Formula & Space group & Case & Functional & Remark & Result & experimental value \\
\hline
Zn$_{2}$AuCu & P4/mmm, No. 123 & - & r2SCAN+D3(BJ) & - & calculated band gap 0.0 eV & - \\
BaAu$_{2}$Si$_{2}$ & I4/mmm, No. 139 & - & DFT-r2SCAN & - & volume 21 Å³ per atom & - \\
Mg$_{2}$PdH$_{4}$ & I4/mmm, No. 139 & - & DFT-r2SCAN & - & density 4.143 g/cm³; mean distance to the nearest neighbour 1.829 Å; lattice constant a 3.131 Å; lattice constant c 13.01 Å; mean distance from the Mg site to its 8 nearest neighbours 2.118 Å & - \\
AgBS$_{2}$ & C2/c, No. 15 & (001) biaxial strain, ε = -1% & r2SCAN+D3(BJ) & doubtful: it relaxed to a cell whose proportions differ from the given one's by over 8% & volume 18 Å³ per atom & - \\
YTi$_{2}$Co$_{2}$ & Fmmm, No. 69 & - & DFT-PBEsol & - & volume 16 Å³ per atom & - \\
In$_{3}$Ga$_{2}$As$_{4}$Sb & R3m, No. 160 & (0001) biaxial strain, ε = +1% & DFT-HSE06 & - & energy relative to the unstrained cell 2.026 meV/atom; mean in-plane stress, positive in tension 1.155 GPa & - \\
KLiZnTe$_{2}$ & I$\bar{4}$m2, No. 119 & - & SOGGA & - & lowest optical phonon at the zone centre (negative if imaginary) 71.71 cm⁻¹; mean electronic relative permittivity 6.488; long-wavelength refractive index (mean over directions) 2.547 & - \\
AgInI$_{4}$ & I$\bar{4}$, No. 82 & - & MACE-MPA-0 (machine-learned potential) & - & energy of formation -0.6 eV per atom & - \\
K$_{2}$Na$_{2}$OSe & P4mm, No. 99 & (100) biaxial strain, ε = -1.6% & PET-OMat-S (machine-learned potential) & - & volume 23 Å³ per atom & - \\
Al$_{3}$AsSb$_{2}$ & P3m1, No. 156 & at 2 GPa & DFT-r2SCAN & - & volume 26 Å³ per atom & - \\
VSnS2Se2 & P-3m1 & -2% biaxial strain in the (0001) plane & rVV10 & - & lowest optical phonon at the zone centre (negative if imaginary) 27.25 cm⁻¹ & - \\
Cs$_{2}$Hg$_{3}$Sn$_{2}$S$_{8}$ & P$\bar{1}$, No. 2 & - & MACE-MPA-0 (machine-learned potential) & - & energy of formation -0.5 eV per atom & - \\
PtSn$_{3}$S$_{8}$ & R$\bar{3}$m, No. 166 & - & PET-MAD-S 1.6 (machine-learned potential) & - & elastic constant C44 27.54 GPa; Poisson's ratio (Hill average) 0.243; longitudinal speed of sound in a polycrystal 4.209 km/s; transverse speed of sound in a polycrystal 2.453 km/s; elastic Debye temperature 284.9 K & - \\
KMgRhH6 & F-43m & - & RPA@r2SCAN & - & energy of formation -0.2 eV per atom & - \\
Cd$_{4}$PbS$_{5}$ & I4/mmm, No. 139 & - & DFT-PBEsol & - & elastic constant C33 146.1 GPa; elastic constant C44 28.68 GPa; Poisson's ratio (Hill average) 0.300; longitudinal speed of sound in a polycrystal 4.317 km/s; transverse speed of sound in a polycrystal 2.307 km/s; elastic Debye temperature 278.5 K & - \\
CuScBiCrO$_{6}$ & Cm, No. 8 & - & DFT-HSE06 & doubtful: the cell and its end members may not have kept one structure & energy of mixing from CuBi2CrO6 and CuSc2CrO6 in the C2/m structure 20.28 meV/atom & - \\
Rh$_{2}$AlB$_{2}$ & I4/mmm, No. 139 & - & MACE-MPA-0 (machine-learned potential) & without LO-TO splitting & top optical phonon 554 cm⁻¹ & - \\
zinc-blende boron nitride & - & +1.2% [001] uniaxial strain & DFT-r2SCAN & - & lowest optical phonon at the zone centre (negative if imaginary) 1027 cm⁻¹ & - \\
Au$_{3}$Sn$_{6}$BiSb$_{2}$ & C2/m, No. 12 & - & optB86b-vdW & - & density of states within about 0.4 eV of the Fermi level 0.473 states/eV per atom & - \\
Y$_{3}$Ru$_{2}$Au & P4/mmm, No. 123 & - & r2SCAN+rVV10 & doubtful & density of states within about 0.2 eV of the Fermi level 0.508 states/eV per atom & - \\
MgB$_{2}$C$_{2}$ & Pnnm, No. 58 & under +1.8% shear between [010] and [001] & r2SCAN+D3(BJ)-ATM & - & lowest optical phonon at the zone centre (negative if imaginary) 153.7 cm⁻¹; mean electronic relative permittivity 7.712; long-wavelength refractive index (mean over directions) 2.777 & - \\
strontium zinc tungstate & I4/m, No. 87 & - & DFT-PBEsol & - & volume 12 Å³ per atom & Sr2ZnWO6 (Fm-3m): volume = 12.59 Å³/atom (diffraction) \\
Ni$_{3}$Pb & P6$_{3}$/mmc, No. 194 & - & EAM (force field) & doubtful: it relaxed to a cell whose proportions differ from the given one's by over 8%; without LO-TO splitting & top optical phonon 236 cm⁻¹ & - \\
KAlSbH & R3m & +2% biaxial strain in the (0001) plane & WC & - & volume 27 Å³ per atom & - \\
Ca$_{2}$MgSe$_{3}$ & Cc, No. 9 & - & HSEsol & - & calculated smallest direct gap 3.774 eV & - \\
SrCu$_{2}$SiS$_{3}$Se & P1, No. 1 & - & DFT-PBEsol & - & hole mass (harmonic mean over directions) 1.231 m_e; shear modulus (Hill average) 22.72 GPa; Young's modulus (Hill average) 58.21 GPa; Poisson's ratio (Hill average) 0.281; longitudinal speed of sound in a polycrystal 4.194 km/s & - \\
Ca$_{4}$PtPd & C2/m, No. 12 & - & DFT-r2SCAN & - & calculated band gap 0.0 eV & - \\
Ba$_{2}$TlVO$_{6}$ & I4/m, No. 87 & - & DFT-r2SCAN & doubtful & elastic Debye temperature 420.5 K & - \\
Pd5ZnAs & P4/mmm & - & PET-OMat-S (machine-learned potential) & - & energy of formation -0.4 eV per atom & - \\
NbMnFeSn & F$\bar{4}$3m, No. 216 & - & SCAN & - & mean electron mass 0.37 electron masses & - \\
In$_{4}$P$_{2}$AsSb & I$\bar{4}$2m, No. 121 & - & DFT-PBEsol & - & volume 28 Å³ per atom & - \\
Ti$_{3}$VCN$_{3}$ & Pmm2, No. 25 & - & LAK & doubtful: it includes the strain energy of another functional's geometry & energy of formation -1.5 eV per atom & - \\